Simulation summary

## VMnIrRh [Pmmm], +4.5% biaxial strain in the (001) plane, other dimensions held
DFT-PBEsol results
remark: doubtful
net moment: 0.44 μB/atom

## Ag2SnSbSe4 [P2/m]
DFT-HSE06 results
density of states within about 0.2 eV of the Fermi level: 0.168 states/eV per atom

## MgCd₂SSe₂ [Imm2]
DFT-HSE06 results
volume: 26.8 Å³/atom

## Ag₂AuSb₄ [C2/m], +0.5% biaxial strain in the (001) plane
DFT-r2SCAN results
density of states within about 0.2 eV of the Fermi level: 0.479 states/eV per atom
energy relative to the unstrained cell: -0.002 meV/atom
mean in-plane stress, positive in tension: 0.117 GPa

## Sc3PtNi2 [P4/mmm]
DFT-r2SCAN results
lattice constant a: 3.193 Å
lattice constant c: 9.602 Å
density: 7.586 g/cm³
mean distance to the nearest neighbour: 2.749 Å

## C2H5O3Re [P21/c]
r²SCAN+D3(BJ) results
remark: doubtful
mean electron mass: 5.08 m_e

## Ba2YAuO6 [P4/mmm], P4/mmm order with 33% unlike pairs
r²SCAN+D3(BJ)-ATM results
density of states within about 0.4 eV of the Fermi level: 0.739 states/eV per atom
energy relative to the Fm-3m order: 184.4 meV/atom

## TaIn₂ [P6₂22]
PET-MAD-S 1.6 (machine-learned potential) results
volume: 20.6 Å³/atom

## BaMgAg₂As₂O₈ [P3̄]
DFT-HSE06 results
energy of formation: -1.67 eV/atom

## Ag₅SbS₄ [C2/m], +2% uniaxial strain along [100]
DFT-r2SCAN results
longest distance from S to its first shell of neighbours: 2.957 Å
mean transverse strain: -0.808 %

## Hf3PtS4Te4 [P2/m], +1% biaxial strain in the (100) plane
r²SCAN+D3(BJ) results
longest distance from Te to its first shell of neighbours: 2.948 Å
strain normal to the (100) plane: -0.473 %

## Au3Cu [Pmmn]
MACE-MPA-0 (machine-learned potential) results
shear modulus (Hill average): 22.18 GPa
Young's modulus (Hill average): 63.14 GPa
Poisson's ratio (Hill average): 0.423
longitudinal speed of sound in a polycrystal: 3.211 km/s
transverse speed of sound in a polycrystal: 1.170 km/s
elastic Debye temperature: 154.6 K

## Hf4MnCu [P4/mmm]
PET-OMat-S (machine-learned potential) results
volume: 18.3 Å³/atom

## SrCrO₂ [P4/mmm], -1% biaxial strain in the (100) plane
vdW-DF2 results
net moment: 0.00 μB/atom

## CuPdAu₂In [P3m1]
DFT-HSE06 results
calculated band gap: 0.00 eV

## AuPd₂CoSn₂ [P3m1]
DFT-HSE06 results
energy of formation: -0.19 eV/atom

## C4H3RuO4P [Cc]
HSE06+D3 results
volume: 14.9 Å³/atom

## Mo₂TaVSe₈ [Pmm2]
HSE06+D3(BJ) results
calculated band gap: 0.00 eV

## AuO [P2₁/c]
DFT-PBEsol results
remark: doubtful: two programs disagree under PBEsol
energy of formation: -0.09 eV/atom

## Ga2NAs [R3m]
DFT (LDA) results
density of states within about 0.2 eV of the Fermi level: 0.125 states/eV per atom

## MoAl₅ [R3̄c]
DFT-r2SCAN results
volume: 15.2 Å³/atom
expt.: volume = 15.47 Å³/atom (diffraction)

## CFN [I4mm]
TASK results
mean electron mass: 0.93 m_e

## Fe5Al2 [R-3m]
EAM (force field) results
remark: without LO-TO splitting
top optical phonon: 352 cm-1

## scheelite zirconium germanate, +4.5% shear strain between [100] and [001]
DFT-PBEsol results
remark: doubtful
hole mass (harmonic mean over directions): 1.380 m_e